Simulation summary

PBE predicts that RbAuC2N2 (space group R-3) ((0001) in-plane biaxial strain of +0.8%) has a volume of 27.6 Å³ per atom. Experiment gives unstrained RbAuC2N2 (C2/c) a volume of 22.07 Å³/atom (diffraction). AM05 predicts that LaYAl2O6 (space group I-42m) ((001) in-plane biaxial strain of -0.5%) (remark: doubtful) has a hole mass (harmonic mean over directions) of 1.060 m_e. PBE gives TaSiC2 (space group P3m1) ((0001) in-plane biaxial strain of +1%) a density of states within about 0.4 eV of the Fermi level of 0.287 states/eV per atom. PBE predicts that tetragonal KHF2 (-1.5% uniaxial deformation along [100]) has a lowest optical phonon at the zone centre (negative if imaginary) of 100.4 cm⁻¹, a mean electronic relative permittivity of 1.878 and a long-wavelength refractive index (mean over directions) of 1.370. Measurements on unstrained KHF2 (I4/mcm) find a refractive index of 1.327 (at 589 nm, least principal value).